DFT results

- CdZn6S7 (space group R3m), +5.4% shear strain between [11-20] and [0001]: PBE0 calculated smallest direct gap 3.388 eV, energy relative to the unstrained cell 5.029 meV/atom, shear stress 1.445 GPa
- K₂WO₄ (space group Fd-3m, No. 227): DFT (r2SCAN) calculated smallest direct gap 5.651 eV
- K₂Mg₃GeP₄ (space group C222, No. 21): TASK calculated smallest direct gap 2.233 eV
- Al₄NP₂As (space group P-4m2, No. 115): GW (G₀W₀@r2SCAN) calculated smallest direct gap 1.907 eV
- CdAlSiN3 (space group P21): hybrid DFT (HSE06) calculated smallest direct gap 4.165 eV
- tetragonal SrC₂, (110) plane strained biaxially by +2.4%, remaining dimensions unchanged: TASK calculated smallest direct gap 3.440 eV
- stannite-type CuZn₂GaSe₄: HISS+SOC calculated smallest direct gap 2.254 eV
- Cs₂GeF₂Cl₄ (space group I4/mmm, No. 139), +2% (001) biaxial strain: r2SCAN+D3(BJ)-ATM calculated smallest direct gap 3.755 eV
- GaS (space group R-3m): LC-ωPBE calculated smallest direct gap 7.439 eV [experimental value: GaS (3-layer polytype, R-3m): band gap 2.55 eV (film, room-temperature photoluminescence)]
- β-Ge₃N₄ (space group P6₃/m, No. 176), (10-10) plane strained biaxially by -3%, remaining dimensions unchanged: DFT (LDA) calculated smallest direct gap 2.791 eV
- SrSnF6 (space group P312): DFT (LDA) calculated smallest direct gap 5.509 eV
- GaGeP (space group P3m1): r2SCAN+D3(BJ) calculated smallest direct gap 1.203 eV
- Mg₂Cd₃S₅ (space group Imm2, No. 44): mTASK calculated smallest direct gap 3.722 eV
- SrO₂ (space group Pa-3, No. 205): DD-r2SCANH calculated smallest direct gap 6.806 eV
- Ga₂AlNAs₂ (space group I-4m2, No. 119), at 10 gigapascals: hybrid DFT (HSE06) calculated smallest direct gap 0.897 eV
- K₂HgSiSe₄ (space group I-42m, No. 121): HISS calculated smallest direct gap 3.364 eV
- RaAlInTe₄ (space group I222, No. 23), +2.4% strain along [100], no Poisson relaxation: hybrid DFT (HSE06) calculated smallest direct gap 2.244 eV, energy relative to the unstrained cell 3.587 meV/atom, uniaxial stress, positive in tension 1.216 GPa
- Mg2HfZrN4 (space group P2/m), +2.4% biaxial strain in the (010) plane: GLLB-SC calculated smallest direct gap 2.521 eV
- LaInTe₂ (space group R3m, No. 160), +1% [11-20] uniaxial strain: hybrid DFT (HSE06) calculated smallest direct gap 2.011 eV
- K₂LiAlH₆ (space group Fm-3m, No. 225): DFT (r2SCAN) calculated smallest direct gap 3.572 eV
- Cs₃F₂Cl (space group P-3m1, No. 164): B3LYP calculated smallest direct gap 6.554 eV
- TaNO (space group C2/m), -1.2% biaxial strain in the (100) plane: DD-r2SCANH calculated smallest direct gap 3.864 eV [experimental value: unstrained TaNO (C2/m): smallest direct gap 2.59 eV (powder, optical)]
- AgIn₃P₂Se₂ (space group P-4m2, No. 115): HSEsol calculated smallest direct gap 0.814 eV
- AuAgCl₆ (space group P312, No. 149): hybrid DFT (HSE06) calculated smallest direct gap 0.933 eV
- MgZrO₃ (space group R-3, No. 148), same cell size and shape as MgTiO₃: r2SCANh calculated smallest direct gap 6.030 eV
- MgScAlO₄ (space group Imma, No. 74): hybrid DFT (HSE06) calculated smallest direct gap 6.023 eV
- Mg₅ZnO₆ (space group P-3m1, No. 164), +1.5% (0001) biaxial strain: hybrid DFT (HSE06) calculated smallest direct gap 5.227 eV
- Cd₂TiSe₂S₂ (space group Fmm2, No. 42): hybrid DFT (HSE06) calculated smallest direct gap 2.612 eV
- Cs₂O (space group Fm-3m, No. 225): hybrid DFT (HSE06) calculated smallest direct gap 2.955 eV [experimental value: Cs2O (R-3m): smallest direct gap 2.2 eV (powder, 4.2 K, optical absorption)]
- MgCd₄S₂Te₃ (space group R3m, No. 160): DFT (PBEsol) (remark: doubtful: the gap is so narrow that the bands may be crossed or inverted) calculated smallest direct gap 0.069 eV
- Cs₂SrCaCl₆ (space group Fm-3m, No. 225): DFT (LDA) calculated smallest direct gap 5.086 eV
- CdZnS₂ (space group R3m, No. 160): hybrid DFT (HSE06) calculated smallest direct gap 2.385 eV